DFT results

## orthorhombic CuSi [Immm, orthorhombic]
r²SCAN results
lattice constant a: 2.508 Å
lattice constant b: 3.646 Å
lattice constant c: 12.10 Å
density: 5.503 g/cm³
mean distance to the nearest neighbour: 2.416 Å
shortest distance from Cu to another atom: 2.427 Å

## triclinic C₈H₆N₂O₂Se₄ [P1̄, triclinic]
r²SCAN+D3(BJ) results
lattice constant a: 4.675 Å
lattice constant c: 10.64 Å
density: 2.753 g/cm³
mean distance to the nearest neighbour: 1.320 Å
shortest distance from N to its first shell of neighbours: 1.359 Å
longest distance from N to its first shell of neighbours: 1.456 Å

## orthorhombic HfTiPd₂Ni₂Al₂ [Pmn2₁, orthorhombic], (001) biaxial strain, ε = -1%
r²SCAN results
lattice constant a: 4.297 Å
lattice constant b: 8.626 Å
lattice constant c: 6.213 Å
density: 8.805 g/cm³
mean distance to the nearest neighbour: 2.592 Å
shortest distance from Al to its first shell of neighbours: 2.568 Å

## rhombohedral Pb₂ScBiO₆ [R3̄, rhombohedral]
HSE06 results
lattice constant a: 5.852 Å
lattice constant c: 14.25 Å
density: 9.007 g/cm³
mean distance to the nearest neighbour: 2.184 Å
shortest distance from Sc to its first shell of neighbours: 2.112 Å
longest distance from Sc to its first shell of neighbours: 2.112 Å

## Nb11Ta [Cmmm], at 9 GPa
r²SCAN results
remark: doubtful: the k-mesh, or the interpolation on it, may be too coarse
lattice constant a: 4.628 Å
lattice constant b: 13.72 Å
shortest distance from Nb to its first shell of neighbours: 2.791 Å
longest distance from Nb to its first shell of neighbours: 2.834 Å

## tetragonal La₃SnN₂ [I4/mmm, tetragonal], at a pressure of 1 GPa
r²SCAN results
lattice constant a: 4.875 Å
lattice constant c: 12.29 Å
density: 6.409 g/cm³
mean distance to the nearest neighbour: 2.617 Å
shortest distance from Sn to its first shell of neighbours: 3.447 Å
longest distance from Sn to its first shell of neighbours: 4.200 Å

## tetragonal Hg₂MgSTe₂ [I4̄m2, tetragonal], (110) biaxial strain, ε = +1%
HSE06 results
lattice constant a: 4.474 Å
lattice constant c: 19.01 Å
density: 6.221 g/cm³
mean distance to the nearest neighbour: 2.706 Å
shortest distance from S to its first shell of neighbours: 2.630 Å
longest distance from S to its first shell of neighbours: 2.630 Å

## orthorhombic C₂Si₃ [Imma, orthorhombic], at a pressure of 4.5 GPa
r²SCAN results
lattice constant a: 3.148 Å
lattice constant b: 3.176 Å
lattice constant c: 23.92 Å
density: 3.007 g/cm³
mean distance to the nearest neighbour: 1.874 Å
shortest distance from Si to its first shell of neighbours: 1.881 Å

## monoclinic Sb₈Se₅STe₆ [Cm, monoclinic], +1.5% uniaxial deformation along [100]
r²SCAN+D3(BJ) results
lattice constant a: 40.40 Å
lattice constant b: 4.128 Å
lattice constant c: 7.163 Å
density: 6.035 g/cm³
mean distance to the nearest neighbour: 2.860 Å
shortest distance from Se to its first shell of neighbours: 2.748 Å

## S [R-3m]
r²SCAN+D3(BJ) results
remark: doubtful
lattice constant a: 5.629 Å

## Y6C2N [C2/m]
r²SCAN results
lattice constant a: 15.88 Å
lattice constant b: 3.587 Å
lattice constant c: 7.310 Å
density: 4.721 g/cm³
mean distance to the nearest neighbour: 2.451 Å
β of the conventional cell: 105.0 °

## HfPtS4 [P1], at 3 GPa
r²SCAN+D3(BJ) results
lattice constant a: 6.585 Å
lattice constant b: 6.843 Å
lattice constant c: 10.82 Å
density: 7.208 g/cm³
mean distance to the nearest neighbour: 2.414 Å
shortest distance from Hf to its first shell of neighbours: 2.445 Å

## trigonal Sr₃Al₃Si₂SbO₁₄ [P321, trigonal], (0001) biaxial strain, ε = +1.5%
HSE06 results
lattice constant a: 8.350 Å
lattice constant c: 4.963 Å
density: 4.132 g/cm³
mean distance to the nearest neighbour: 1.813 Å
shortest distance from Sb to its first shell of neighbours: 1.978 Å
longest distance from Sb to its first shell of neighbours: 1.978 Å

## hexagonal Fe₃Sn [P6₃/mmc, hexagonal], -0.5% uniaxial deformation along [11̄00]
PBEsol results
lattice constant a: 5.334 Å
lattice constant c: 4.258 Å
density: 9.030 g/cm³
mean distance to the nearest neighbour: 2.495 Å
shortest distance from Sn to its first shell of neighbours: 2.670 Å
longest distance from Sn to its first shell of neighbours: 2.710 Å
expt.: unstrained Fe3Sn (D0_19, P63/mmc): a = 5.46, c = 4.36 Å (phase stable 760-900 C)

## monoclinic CuSiS₂Se [C2/m, monoclinic]
r²SCAN+rVV10 results
lattice constant a: 12.68 Å
lattice constant b: 3.390 Å
lattice constant c: 9.597 Å
density: 3.791 g/cm³
mean distance to the nearest neighbour: 2.197 Å
β of the conventional cell: 94.58 °

## NbPt3 [P21/m], -1.2% biaxial strain in the (010) plane
r²SCAN results
lattice constant a: 4.839 Å
lattice constant b: 5.629 Å
lattice constant c: 9.235 Å
density: 18.22 g/cm³
mean distance to the nearest neighbour: 2.739 Å
shortest distance from Pt to its first shell of neighbours: 2.708 Å
expt.: NbPt3 (P21/m): b = 5.537 Å (on the paper's own axes)

## CrB-type scandium monosilicide [Cmcm, orthorhombic]
r²SCAN results
lattice constant a: 4.001 Å
lattice constant b: 9.903 Å
lattice constant c: 3.661 Å
density: 3.345 g/cm³
mean distance to the nearest neighbour: 2.601 Å
shortest distance from Sc to its first shell of neighbours: 2.773 Å
expt.: a = 3.988, b = 9.882, c = 3.659 Å (powder, experimental cell quoted from ICSD 42946, on the paper's own axes), density = 3.363 g/cm³ (X-ray)

## orthorhombic Ce₂N₂Cl₅ [Cmmm, orthorhombic], at a pressure of 1 GPa
r²SCAN results
lattice constant a: 8.402 Å
lattice constant b: 13.78 Å
lattice constant c: 4.038 Å
density: 3.449 g/cm³
mean distance to the nearest neighbour: 2.445 Å
shortest distance from Ce to its first shell of neighbours: 2.019 Å

## V3Ir2 [P4/mmm]
r²SCAN results
lattice constant a: 2.817 Å
density: 13.12 g/cm³
mean distance to the nearest neighbour: 2.604 Å

## hexagonal Zr₃Ti₃Sn₂Si [P6̄2m, hexagonal]
r²SCAN results
lattice constant a: 7.288 Å
lattice constant c: 3.877 Å
density: 6.359 g/cm³
mean distance to the nearest neighbour: 2.721 Å

## monoclinic Cs₆GaBAs₄ [C2, monoclinic]
HSE06 results
lattice constant a: 10.84 Å
lattice constant b: 10.15 Å
lattice constant c: 9.954 Å
density: 3.775 g/cm³
mean distance to the nearest neighbour: 2.829 Å
β of the conventional cell: 108.9 °

## monoclinic VMoB₃ [C2/m, monoclinic]
r²SCAN results
lattice constant a: 18.74 Å
lattice constant b: 3.100 Å
lattice constant c: 6.063 Å
density: 6.763 g/cm³
mean distance to the nearest neighbour: 1.960 Å
β of the conventional cell: 90.09 °

## Co2AlSi2 [P-3m1], -3% biaxial strain in the (0001) plane
r²SCAN results
lattice constant a: 3.775 Å
lattice constant c: 4.667 Å
density: 5.796 g/cm³
mean distance to the nearest neighbour: 2.272 Å
shortest distance from Al to its first shell of neighbours: 2.312 Å
longest distance from Al to its first shell of neighbours: 2.312 Å

## wurtzite-stannite copper zinc silicon selenide
HSE06 results
lattice constant a: 7.770 Å
lattice constant b: 6.830 Å
lattice constant c: 6.480 Å
density: 5.181 g/cm³
mean distance to the nearest neighbour: 2.342 Å
shortest distance from Zn to its first shell of neighbours: 2.446 Å
expt.: a = 7.83, b = 6.737, c = 6.449 Å (295 K, X-ray powder diffraction, on the paper's own axes), density = 5.25 g/cm³

## palmierite-type Ba3Nb2O8 [R-3m]
HSE06 results
lattice constant a: 6.092 Å
lattice constant c: 21.19 Å
density: 5.309 g/cm³
mean distance to the nearest neighbour: 2.019 Å
shortest distance from Nb to its first shell of neighbours: 1.822 Å
longest distance from Nb to its first shell of neighbours: 1.844 Å
expt.: a = 6.048, c = 21.289 Å (diffraction)

## Ba2Ag2Te2Se [C2/m]
HSE06 results
lattice constant a: 15.35 Å
lattice constant b: 4.787 Å
lattice constant c: 7.042 Å
density: 5.585 g/cm³
mean distance to the nearest neighbour: 2.869 Å
β of the conventional cell: 108.6 °